SiGe2S6 (C2, no. 5) by PBEsol => V/N 22.0 Å3/atom
spinel magnesium indium oxide by PBE => V/N 13.5 Å3/atom
Rb2CrF6 (Fm-3m, no. 225) by PBEsol => V/N 16.9 Å3/atom; vs experimental value: volume 17.20 Å³/atom (diffraction)
ordered WS1.5Se0.5 (Pm, no. 6) by PET-MAD-S 1.6+D3(BJ) (machine-learned potential) => V/N 18.6 Å3/atom
ordered Cu3Sn0.5Si0.5 (Pmm2, no. 25) by AM05 => V/N 12.6 Å3/atom
InGaAl2Se5S (Pm) by PET-OMat-S (machine-learned potential) => V/N 27.2 Å3/atom
Ti2TaPd3Si2Ge (Pm) by SevenNet-0 (machine-learned potential) => V/N 15.3 Å3/atom
Cd2ZnSTe2 (Imm2) by Stillinger-Weber (force field) => V/N 28.8 Å3/atom
NbMoCN (P63mc, no. 186) by PBE => V/N 10.7 Å3/atom
ordered Mg0.6Zn0.4O (I4/mmm, no. 139) by PBEsol => V/N 9.5 Å3/atom
NbMoSn2S5Se3 (Cm, no. 8) by r2SCAN+rVV10 => V/N 23.2 Å3/atom
NbH (I4/mmm) by PBEsol => V/N 9.8 Å3/atom
CaCu2Si2 (I4/mmm, no. 139) by MACE-MPA-0 (machine-learned potential) => V/N 16.5 Å3/atom; vs experimental value: volume 16.32 Å³/atom (diffraction)
TiSiN2O (Cc, no. 9) by PBE => V/N 14.4 Å3/atom
MoFeAl (I4mm, no. 107) by MACE-MPA-0 (machine-learned potential) => V/N 13.2 Å3/atom
Ta2NbCN2 (Amm2, no. 38) by PET-MAD-S 1.6 (machine-learned potential) => V/N 11.6 Å3/atom
InGaTeS (R3m, no. 160) by PBE+D3(BJ) => V/N 27.8 Å3/atom
ordered Si0.5Sn0.375Ge0.125 (P-43m, no. 215) by PBE => V/N 26.4 Å3/atom
Al5InAs4Sb2 (C222, no. 21) by SevenNet-l3i5 (machine-learned potential) => V/N 26.9 Å3/atom
orthorhombic lanthanum indate (Pnma, no. 62) by PBE => V/N 14.5 Å3/atom; vs experimental value: volume 13.97 Å³/atom (295 K, diffraction)
B2AsSb (R3m) by PET-OMAD-S (machine-learned potential) => V/N 15.7 Å3/atom
LaYO3 (P3m1) by PBE => V/N 15.3 Å3/atom
NaGeNO (Pca21, no. 29) by MACE-MPA-0+D3(BJ) (machine-learned potential) => V/N 13.0 Å3/atom
ordered Sn0.5Ge0.5Se (Pmc21, no. 26) by rev-vdW-DF2 => V/N 25.4 Å3/atom